niobium bismuth oxide NbBiO5 (Cc) by DFT (PBE) -> electron effective mass 0.72 electron masses
SiGeAs2O (P21) by DFT (r2SCAN) -> volume 21.0 Å³ per atom
ZnGeCSe (I212121) by DFT (PBEsol) -> volume 16.6 Å³ per atom
tungsten rhodium carbide W2Rh2C (R-3m), -2.25% biaxial strain in the (0001) plane by DFT (PBEsol) -> lattice constant a 2.779 Å, lattice constant c 28.00 Å, density 15.58 g/cm³, mean distance to the nearest neighbour 2.338 Å, shortest distance from C to its first shell of neighbours 2.120 Å, longest distance from C to its first shell of neighbours 2.120 Å
zirconium molybdenum nitride ZrMoN2 (P-6m2), -1% biaxial strain in the (10-10) plane by DFT (PBE) -> density of states within about 0.2 eV of the Fermi level 0.466 states/eV per atom
CrNbS4 (P-6m2) by r2SCAN+rVV10 (remark: doubtful) -> formation energy -0.96 eV per atom
titanium vanadium oxide TiVO4 (P21/c), -0.5% biaxial strain in the (001) plane by DFT (r2SCAN) -> volume 10.1 Å³ per atom
Si2CGe (I-42d), -1.5% biaxial strain in the (100) plane by DFT (PBEsol) -> volume 14.6 Å³ per atom
chromium sulfide CrS2 (Fd-3m), spins ferromagnetic by DFT (r2SCAN) -> magnetic moment 0.70 μB per atom
ordered Zr0.75Ti0.25O2 (C222), -1.5% biaxial strain in the (100) plane by PBE+U (remark: doubtful: it includes the strain energy of another functional's geometry) -> energy relative to the unstrained cell 8.471 meV/atom
lead titanium tin oxide Pb3Ti2SnO9 (Pm), +0.8% uniaxial strain along [010] by DFT (PBE) (remark: doubtful) -> electron effective mass 1.43 electron masses
ordered Ge0.25Si0.75O2 (P3), -1.2% biaxial strain in the (0001) plane by PBE0@PBE -> calculated smallest direct gap 7.514 eV
intermetallic ScVMo2 (P2/m), +1.5% biaxial strain in the (010) plane by PET-MAD-S 1.6 (machine-learned potential) (remark: without LO-TO splitting) -> highest zone-center phonon 297 cm⁻¹
MoP (P-6m2) by SevenNet-l3i5 (machine-learned potential) (remark: without LO-TO splitting) -> highest zone-center phonon 370 cm⁻¹; vs lab value: highest zone-centre phonon 409 cm⁻¹ (single crystal, Raman at room temperature)
calcium lead iodide CaPb3I8, 2D slab, +1.5% biaxial strain in its plane by HSE06@PBE -> electron affinity 3.64 eV
ordered WSe0.25S1.75 (Cm), -2.4% biaxial strain in the (100) plane by GFN1-xTB (tight binding) (remark: doubtful) -> hole mass (harmonic mean over directions) 1.040 m_e
bismuth indium gallium oxide BiInGa2O6 (R3), +3.6% shear strain between [1-100] and [0001] by DFT (PBEsol) -> electron effective mass 0.56 electron masses
AlPO4 (I-4), -0.75% biaxial strain in the (001) plane by DFT-LDA (remark: without LO-TO splitting) -> highest zone-center phonon 1088 cm⁻¹
ZrGeO4 (P-4m2) by MACE-MPA-0 (machine-learned potential) -> lowest optical phonon at the zone centre (negative if imaginary) -69.01 cm⁻¹
Li2NbBiO6 (R3), +2% uniaxial strain along [0001], other dimensions held by HSE06@PBE -> calculated band gap 3.02 eV
MgCdSSe (P3m1) by HSE06@PBE -> calculated band gap 2.19 eV
magnetite (Fe3O4) (Fd-3m), at 8 GPa by DFT (PBEsol) -> density of states within about 0.4 eV of the Fermi level 0.508 states/eV per atom, spin polarisation near the Fermi level -55.82 %, largest spin moment on one atom 3.407 μB; vs lab value: Fe3O4 (Fd-3m) at ambient pressure: ordered moment 3.82 μB (for Fe, A site, polarized neutron diffraction)
intermetallic Mo2PtAg (Pmm2) by PET-OMAD-S (machine-learned potential) -> volume 15.2 Å³ per atom
intermetallic Co2Ag3Cu (P2/m), +1.5% shear strain between [100] and [010] by DFT (PBEsol) -> magnetic moment 0.56 μB per atom